Calculated properties

DFT (r2SCAN) run on AlTaO4 (space group I41md, tetragonal) finished: volume = 10.3 Å³/atom [experimental value: AlTaO4 (C2/m): volume 11.73 Å³/atom (diffraction)]
DFT (r2SCAN) run on Hf3AlN (130) (space group Cmcm, orthorhombic) finished: surface energy per unit area = 1.97 J/m2
DFT (r2SCAN) run on LiMg6ScO8 (201) (space group P4/mmm, tetragonal) finished: surface energy per unit area = 1.45 J/m2
r²SCAN+rVV10 run on BiScO4 (space group P2/c, monoclinic) finished: formation energy from the elements = -2.21 eV per atom